[PBEsol] ScHfN2 (P4/mmm, no. 123): room-temperature resistivity = 9.0 μΩ·cm
[PBEsol] Cu2In3Ga (P-4m2, no. 115): volume = 19.4 Å³/atom
[r2SCAN] PtSnO4 (Pmn21, no. 31): calculated density = 8.13 g/cc, E_hull (compound itself excluded from the hull) = 90 meV/atom, cohesive energy Ec = 4.54 eV per atom
[r2SCAN] Ca2Zr7O16 (P-1, no. 2): volume = 12.2 Å³/atom
[r2SCAN] Ti5C4H (P3m1, no. 156): volume = 10.2 Å³/atom
[r2SCAN] Cd2TeS (R3m, no. 160): calculated density = 5.31 g/cc, E_hull (compound itself excluded from the hull) = 54 meV/atom, cohesive energy Ec = 2.47 eV per atom
[r2SCAN+rVV10] NaGa(BO3)F (P-6, no. 174): calculated density = 3.53 g/cc, E_hull (compound itself excluded from the hull) = 62 meV/atom, cohesive energy Ec = 5.33 eV per atom
[r2SCAN] Nb8V (I4/mmm): calculated density = 8.31 g/cc, E_hull (compound itself excluded from the hull) = 24 meV/atom, cohesive energy Ec = 6.22 eV per atom, DOS(EF) = 1.23 per eV per atom
[r2SCAN+rVV10] YbBe2P2 (P-3m1, no. 164): magnetic moment = 0.00 μB per atom
[harmonic phonons (r2SCAN+U, with PBEsol+U's Born charges)] Mn2Ga3AlO8 (R-3m, no. 166), element: Al: single-axis r.m.s. atomic displacement √⟨u²⟩ of Al at T = 0 K (r2SCAN with Hubbard U) = 0.0434 angstrom, single-axis r.m.s. atomic displacement √⟨u²⟩ of Al at T = 298 K (r2SCAN with Hubbard U) = 0.064 angstrom
[r2SCAN+rVV10] Hg2Sn (P-3m1), (11-21) surface: vacuum work function = 4.27 eV
[HSE06] CSe2 (Cmce, no. 64): calculated energy band gap = 2.47 eV
[r2SCAN] Ni3P (I-4, no. 82): volume = 10.6 Å³/atom [expt.: volume 10.98 Å³/atom (diffraction)]
[r2SCAN] Hf2ZrN(110) (Cmmm, no. 65): vacuum work function = 3.67 eV
[r2SCAN] RbTe2O6 (Fd-3m, no. 227): volume = 15.6 Å³/atom
[r2SCAN+rVV10] AgBi3S5 (C2/m): formation energy = -0.40 eV per atom [expt.: formation enthalpy -323.4 kJ/mol (298 K, EMF)]